Computed values

Li2NiGa (space group F-43m) was studied in PBEsol, where its bulk resistivity at room temperature equals 7.9 μΩ·cm. NiZnSb (space group F-43m) was studied in PBEsol, where its bulk resistivity at room temperature equals 7.7 μΩ·cm. Within PBEsol, V2CP MAX phase (space group P63/mmc) is found to have a bulk resistivity at room temperature of 18.9 μΩ·cm. Within r2SCAN, Ti5ON4 (space group R-3m) is found to have a bulk resistivity at room temperature of 50.5 μΩ·cm. YRh3C (space group Pm-3m) was studied in r2SCAN, where its bulk resistivity at room temperature equals 25.0 μΩ·cm. Within r2SCAN, Pd3BeH (space group P4/mmm) is found to have a bulk resistivity at room temperature of 16.8 μΩ·cm. Within PBEsol, Ca2Cu2I (space group P-6m2) is found to have a bulk resistivity at room temperature of 17.6 μΩ·cm. Within r2SCAN, BaAuSn3 (space group I4mm) is found to have a bulk resistivity at room temperature of 20.2 μΩ·cm. Sn4As3 (space group R-3m) was studied in r2SCAN, where its bulk resistivity at room temperature equals 22.1 μΩ·cm. When it is measured, the resistivity is 34 μΩ cm (single crystal, in the basal plane, 300 K, four-probe). NaRh2AgBi2 (space group P-3m1) was studied in PBEsol, where its bulk resistivity at room temperature equals 23.5 μΩ·cm. C15 ZrMo2 was studied in r2SCAN, where its bulk resistivity at room temperature equals 13.0 μΩ·cm. Within r2SCAN, HP-LaPdSn is found to have a bulk resistivity at room temperature of 47.1 μΩ·cm. Within r2SCAN, LaCuSi (space group P63/mmc) is found to have a bulk resistivity at room temperature of 48.7 μΩ·cm. Within r2SCAN, Sc6OsBi2 (space group P-62m) is found to have a bulk resistivity at room temperature of 273.9 μΩ·cm. Within PBEsol, PbTaS2 (space group P63/mmc) is found to have a bulk resistivity at room temperature of 18.4 μΩ·cm. BaPtSn3 (space group I4mm) was studied in r2SCAN, where its bulk resistivity at room temperature equals 21.4 μΩ·cm.